| Crystal | Symmetry | Method | Remark | top zone-centre optical mode [cm⁻¹] | experimental value |
|---|---|---|---|---|---|
| B1 SrSe | - | revTPSS | without LO-TO splitting | 135 | zone-centre TO phonon 141 cm⁻¹ |
| monoclinic lithium vanadium oxide LiV3O8 | P2_1/m | vdW-DF-cx | without LO-TO splitting | 1034 | - |
| cubic NbC | - | DFT-PBE | without LO-TO splitting | 517 | zone-centre TO phonon 17 THz, or 567 cm⁻¹ (zone-centre optical mode, TO and LO not distinguished) |
| hexagonal Ti3GeC2 | P6_3/mmc | vdW-DF3-opt2 | without LO-TO splitting | 669 | highest zone-centre phonon 664 cm⁻¹ (highest Raman-active mode, A1g, Raman spectroscopy) |
| alpha-MoO3 | Pnma | DFT-PBEsol | without LO-TO splitting | 1037 | highest zone-centre phonon 996 cm⁻¹ (298 K, b_u Mo-O1 stretch, infrared spectroscopy) |
| CsCl-type TlBr | - | revTPSS | without LO-TO splitting | 45 | zone-centre TO phonon 43 cm⁻¹ (table mostly at 300 K) |
| 1T-ZrS2 | P-3m1 | PET-OMAD, harmonic, on a structure that the potential relaxed and DFT didn't | without LO-TO splitting | 328 | highest zone-centre phonon 332.7 cm⁻¹ (1T trigonal (phase I), powder, Raman scattering) |
| Nb2AlC MAX phase | P63/mmc | PBE0 | without LO-TO splitting | 669 | - |
| Ti4AlN3 MAX phase | - | rev-vdW-DF2 | without LO-TO splitting | 611 | highest zone-centre phonon 596 cm⁻¹ (highest Raman-active mode, E1g, Raman spectroscopy) |
| NdVO4 | I41/amd | r2SCANh | without LO-TO splitting | 918 | highest zone-centre phonon 871 cm⁻¹ (zircon, single crystal, 298 K, A1g, highest Raman-active mode) |
| cubic SrCl2 | - | LAK | without LO-TO splitting | 191 | - |
| zinc-blende CuCl | - | BEEF-vdW | without LO-TO splitting | 109 | highest zone-centre phonon 166 cm⁻¹ (4.2 K, inelastic neutron scattering) |
| ilmenite TiCoO3 | - | MS2 | without LO-TO splitting | 671 | highest zone-centre phonon 695 cm⁻¹ (powder, Raman spectroscopy) |
| TmPO4 | I41/amd | optB86b-vdW | without LO-TO splitting | 1037 | highest zone-centre phonon 1061 cm⁻¹ (295 K, micro-Raman) |
| wolframite-type WZnO4 | - | rev-vdW-DF2 | without LO-TO splitting | 874 | highest zone-centre phonon 906.9 cm⁻¹ (wolframite, highest Raman-active mode (Ag); infrared modes not listed, Raman spectroscopy) |
| cubic HgTe | F-43m | DFT-PBEsol | without LO-TO splitting | 109 | HgTe (zinc blende, F-43m): highest zone-centre phonon 116 cm⁻¹ (film, 1.5 K, resonant Raman scattering) |
| indium arsenide InAs | - | PET-OMat, harmonic, on a structure that the potential relaxed and DFT didn't | without LO-TO splitting | 199 | highest zone-centre phonon 217 cm⁻¹ (at room temperature, by Raman scattering) |
| tetragonal uranium ruthenium silicide URu2Si2 | I4/mmm | revPBE+D3 | without LO-TO splitting | 490 | highest zone-centre phonon 429.1 cm⁻¹ (body-centred tetragonal, single crystal, inelastic neutron scattering) |
| strontiofluorite (SrF2) | - | SCAN | without LO-TO splitting | 300 | highest zone-centre phonon 383 cm⁻¹ (fluorite, 300 K) |
| CsCl-type CsI | Pm-3m | r2SCANh | without LO-TO splitting | 56 | highest zone-centre phonon 63.7 cm⁻¹ (give or take 1.7) |
| tetragonal spinel Mn3O4 | - | AM05 | without LO-TO splitting | 592 | highest zone-centre phonon 660 cm⁻¹ (tetragonal spinel, single crystal, 300 K, Raman scattering) |
| skutterudite CoAs3 | Im-3 | r2SCAN0 | without LO-TO splitting | 343 | - |
| rock-salt KBr | - | BLYP | without LO-TO splitting | 92 | KBr (Fm-3m): highest zone-centre phonon 115 cm⁻¹ (film, far-infrared transmission) |
| Cu2CoSnS4 | I-42m | revPBE+D3 | D3 may have made this false; without LO-TO splitting | 352 | - |
| MgO | Fm-3m | r2SCAN+D4 | without LO-TO splitting | 405 | highest zone-centre phonon 396 cm⁻¹ (rocksalt, single crystal, 300 K, infrared spectroscopic ellipsometry) |
| cubic silver molybdenum oxide Ag2MoO4 | Fd-3m | PBE0 | without LO-TO splitting | 918 | highest zone-centre phonon 872 cm⁻¹ (powder, 295 K, micro-Raman) |
| rock-salt MnO | - | rev-vdW-DF2 | without LO-TO splitting | 277 | highest zone-centre phonon 267.8 cm⁻¹ (rock salt, paramagnetic, single crystal, 300 K, inelastic neutron scattering) |
| rock-salt LiCl | Fm-3m | vdW-DF2 | without LO-TO splitting | 145 | LiCl (Fm-3m): highest zone-centre phonon 201 cm⁻¹ (film, far-infrared transmission) |
| B1 AgF | - | rVV10 | without LO-TO splitting | 187 | zone-centre TO phonon 5.1 THz, or 170 cm⁻¹ (NaCl structure) |
| CsCl-type TlI | Pm-3m | optB86b-vdW | without LO-TO splitting | 35 | zone-centre TO phonon 52 cm⁻¹ (CsCl type) |
| zinc selenide ZnSe | - | DFT-PBEsol | without LO-TO splitting | 209 | highest zone-centre phonon 205 cm⁻¹ (zinc blende, powder, 300 K, Raman scattering) |
| tetragonal YPO4 | - | PET-OMat, harmonic, on a structure that the potential relaxed and DFT didn't | without LO-TO splitting | 1010 | highest zone-centre phonon 1058 cm⁻¹ (Raman) |